Calculated properties

Formula & Symmetry & System & experiment & Theory & Remark & Result \\
\hline
In2Ge2ScGaSe6 & C2 & - & - & r²SCAN & - & wavenumber of the lowest-lying optical phonon at the Brillouin zone centre (negative if imaginary) -93.31 cm-1 \\
Se (elemental selenium) & P3_221, no. 154 & - & Se (P21/c): volume 30.28 Å³/atom (diffraction) & PET-OMat-S+D3(BJ) (machine-learned potential) & doubtful: it relaxed to a cell whose proportions differ from the given one's by over 8% & volume per atom 27 Å3/atom \\
MgGa2HfO6 & R3, no. 146 & [11-20] axis strained uniaxially by +1.2% & - & r²SCAN & without LO-TO splitting & highest-frequency Γ mode without LO–TO splitting 686 cm-1 \\
Ba2GeSe4 & Ama2 & - & - & PBEsol & - & enthalpy of formation -1.3 eV/atom \\